Simulation summary

r²SCAN+rVV10 predicts that kesterite Cu2CdGeS4 has an atomic volume of 19.6 Å^3/atom. Measurements on Cu2CdGeS4 (Pmn21) find a volume of 19.85 Å³/atom (diffraction). r2SCAN meta-GGA gives the Th-Cu-Be compound ThCuBe (P6_3/mmc) an atomic volume of 18.6 Å^3/atom. r2SCAN meta-GGA predicts that ZnGaPS (Pmn2_1) has an atomic volume of 20.0 Å^3/atom. r²SCAN+rVV10 predicts that IrSbI (P-3m1) has an atomic volume of 27.2 Å^3/atom.